First-principles data

NiMnSi (Pnma, orthorhombic) | r²SCAN | theoretical energy band gap 0.00 eV
monoclinic wolframite NbScO₄ | evGW0 | theoretical energy band gap 5.79 eV [observed: band gap 4.8 eV (monoclinic wolframite-type, powder, UV-vis diffuse reflectance)]
Sb₃AsTe₃ (R3̄m, rhombohedral) | r2SCAN+rVV10 (remark: without spin-orbit coupling) | theoretical energy band gap 0.00 eV
Be₂MgH₆ (C2/c, monoclinic) | HSE06 | theoretical energy band gap 5.88 eV